Calculated properties

Within G0W0 and the Bethe-Salpeter equation, for the lowest exciton, which may be dark or indirect, Rb3Nb2AsSe11 in Cc (on the r2SCAN+rVV10 structure) (remark: estimated for the indirect exciton, with the direct one at 1.88 eV) is found to have a calculated optical gap of 1.83 eV.
Within r²SCAN with independent particles and HSE06's gap, where absorption reaches 1 per μm, KBaB5O9 in #14 (at the r2SCAN geometry) is found to have a calculated optical gap of 7.21 eV.
Within r²SCAN with independent particles and HSE06's gap, where absorption reaches 1 per μm, zinc blende ZnS in #216 (at the r2SCAN geometry) is found to have a calculated optical gap of 3.40 eV. In the lab, it shows a band gap of 3.7 eV (zincblende, 300 K).
Within G0W0 and the Wannier-Mott model, for the lowest exciton, which may be dark or indirect, TlTaS3 in #62 (at the r2SCAN geometry) (remark: with the binding by the Wannier–Mott model) is found to have a calculated optical gap of 1.24 eV. In experiments on it, the optical gap is 0.78 eV (at an unstated temperature).
rock salt SnTe in #225 (at the r2SCAN geometry) was studied in G0W0 and the Wannier-Mott model, for the lowest exciton, which may be dark or indirect (remark: with the binding by the Wannier–Mott model), where its calculated optical gap equals 0.27 eV. When SnTe (Fm-3m) is measured, the band gap is 0.18 eV.
Ag2Nb(S2)(P2S6) in #62 (at the r2SCAN geometry) was studied in r²SCAN with independent particles and HSE06's gap, where absorption reaches 1 per μm (remark: by direct transitions alone, 0.14 eV above the indirect gap), where its calculated optical gap equals 2.79 eV.
SrMgF4 in #4 (at the r2SCAN geometry) was studied in r²SCAN with independent particles and HSE06's gap, where absorption reaches 1 per μm, where its calculated optical gap equals 9.32 eV.
Within r²SCAN with spin-orbit coupling, by independent particles and with the shift to HSE06's gap, where absorption reaches 1 per μm, rock salt CsF in #225 (at the r2SCAN geometry) (remark: by direct transitions alone, 0.54 eV above the indirect gap) is found to have a calculated optical gap of 7.78 eV. When it is measured, the band gap is 9.8 eV (rock salt, mostly low-temperature values).